Computed values

* ordered In0.5Ga0.5AlS3 [R3]: MACE-MPA-0+D3(BJ) (machine-learned potential) energy of formation -0.89 eV per atom
* WTe2 (tungsten ditelluride), 2D slab, +3% in-plane biaxial strain: DFT-PBEsol lowest optical phonon at the zone centre (negative if imaginary) 120.2 cm⁻¹
* In2BNAs2 [P3m1]: DFT-PBE theoretical band gap 0.00 eV
* Sb2Te3 (antimony telluride), 2D slab, -3% in-plane biaxial strain: DFT-PBEsol (remark: without LO-TO splitting) top optical phonon 190 cm⁻¹
* bromargyrite (silver bromide), pressure: 6 GPa: HSE06@PBE theoretical band gap 1.95 eV [lab value: AgBr (Fm-3m) at ambient pressure: band gap 2.5 eV (powder, UV-vis diffuse reflectance)]
* GeHf5N8 [I-4]: DFT-PBE (remark: doubtful: the cell is unstable against strain in DFT) elastic constant C11 136.5 GPa, elastic constant C12 144.7 GPa, elastic constant C13 68.21 GPa, elastic constant C33 69.14 GPa, elastic constant C44 50.74 GPa
* SnZrSe4 [P-3m1], biaxially strained by +1% in the (0001) plane: DFT-PBE theoretical smallest direct gap 1.027 eV
* AlSi2NbO8 [I-4m2]: TASK theoretical band gap 4.05 eV
* ordered W0.5Mo0.5O3, 2D slab, uniaxially strained by +1.5% along a shortest lattice vector: DFT-PBE theoretical smallest direct gap 2.112 eV
* zinc blende Si0.5Ge0.5 [F-43m], biaxially strained by -0.8% in the (110) plane: Tersoff (force field) energy relative to the unstrained cell 1.652 meV/atom, mean in-plane stress, positive in tension -1.575 GPa
* ordered In0.75Al0.25P [Pmm2]: PET-OMAD-S+D3(BJ) (machine-learned potential) bulk modulus 74 GPa
* MoPt9 [P-6m2]: GFN1-xTB (tight binding) volume 17.6 Å³ per atom
* TaMo2WSe8 [P-6m2]: DFT (LDA) (remark: doubtful) density of states within about 0.4 eV of the Fermi level 0.195 states/eV per atom
* AgAlO2 [R3m], at 1.5 GPa: DFT-r2SCAN hole mass (harmonic mean over directions) 1.387 m_e
* LiInO [P4/mmm]: DFT-PBEsol density 5.771 g/cm³, mean distance to the nearest neighbour 2.149 Å, lattice constant a 2.982 Å, lattice constant c 4.459 Å, mean distance from the Li site to its 2 nearest neighbours 2.108 Å
* In2AgNi [P2/m]: DFT (LDA) density of states within about 0.4 eV of the Fermi level 0.375 states/eV per atom